Crystal; Space group; System; Theory; Remark; Atomic volume [A^3/atom]; lab value
rhombohedral HfNb2WC3; R3m; under an applied pressure of 3 GPa; PBEsol; -; 12.1; -
monoclinic Au4In3Sn3; P2/c; -; HSE06; -; 24.0; -
rhombohedral CB4Cl6O; R3m; under an applied pressure of 1 GPa; r2SCAN+D3(BJ); -; 19.7; CB4Cl6O (R3m) at ambient pressure: volume = 22.69 Å³/atom (292 K, diffraction)
tetragonal Sr4ZnO5; I4; -; HSE06; -; 15.9; -
tetragonal In5GaTe8; I-4; [001] axis strained uniaxially by -1.5%; r²SCAN; -; 33.1; -
monoclinic In3GaSe3S; Cm; under biaxial strain of +1% in the (100) plane; rev-vdW-DF2; -; 28.1; -
orthorhombic HgSnS2; Amm2; -; rVV10; -; 24.2; -
monoclinic Hf2Nb2B3; C2/m; under biaxial strain of -1% in the (001) plane; PET-OMAD-S (machine-learned potential); -; 14.4; -
orthorhombic CBr3F; Pnma; -; r2SCAN+D3(BJ)+SOC; -; 26.1; -
tetragonal In4Al2Sb3As3; P-4m2; -; r²SCAN; -; 29.8; -
orthorhombic FeSi2; -; under biaxial strain of +1.5% in the (100) plane; r²SCAN; -; 12.5; unstrained FeSi2 (Cmce): volume = 12.54 Å³/atom (diffraction)
TiCl2; Fmm2; -0.5% biaxial strain in the (010) plane; PET-OMat-S+D3(BJ) (machine-learned potential); -; 18.9; -
tetragonal Mn2IrCo2PtAl2; P-4m2; -; HSEsol; -; 13.0; -
monoclinic CoPtNi6Si8; Pm; under biaxial strain of -1% in the (001) plane; PBEsol; -; 12.1; -
MgZr4N5; Immm; -; PBEsol; -; 11.6; -
rhombohedral Ti3TaC2N2; R-3m; -; PET-OMAD-S (machine-learned potential); -; 9.9; -
orthorhombic AlMoIrRh; Pmmm; -; r²SCAN; -; 14.4; -
CsBrCl2; P63/mmc; +3% biaxial strain in the (0001) plane; vdW-DF; -; 52.4; -
Pb3HgTe4; P-43m; -; SevenNet-l3i5 (machine-learned potential); -; 45.8; -
HfMn2Ni9; P4/mmm; +0.75% uniaxial strain along [100]; r²SCAN; -; 11.7; -
Sc2ZnSb4; P-4m2; -; r²SCAN; -; 24.4; -
monoclinic Nb2CrMn3Ni6; C2/m; -; PET-OMat-S (machine-learned potential); -; 12.4; -
K2NiF4-type Ba2SnO4; -; -; PET-OMAD-S (machine-learned potential); -; 16.3; volume = 16.17 Å³/atom (diffraction)
tetragonal Mo3Cr5; P4/mmm; -; BEEF-vdW; -; 13.3; -
tetragonal Mn2AuCuN; P4/mmm; -; BEEF-vdW; -; 13.0; -
C26H26Br2N2O3; P-1; -; r2SCAN+D3(BJ); -; 10.3; -
monoclinic InAl7As7P; Cm; under biaxial strain of -1.5% in the (100) plane; SevenNet-0 (machine-learned potential); -; 23.3; -
Ga5Al3Se5S3; P3m1; -; rev-vdW-DF2; -; 23.8; -
monoclinic Pb2Mn2STe3; C2/m; -; MACE-MPA-0 (machine-learned potential); not the ground state; 27.5; -
triclinic C4H4Cl2; P-1; under an applied pressure of 6 GPa; r2SCAN+D3(BJ); -; 10.0; -
orthorhombic Mg3HfTi2Ag6; Cmmm; [100] axis strained uniaxially by -1%; PBEsol; -; 17.5; -
orthorhombic Pt3Cu2Al; Cmmm; -; HSE06; -; 13.7; -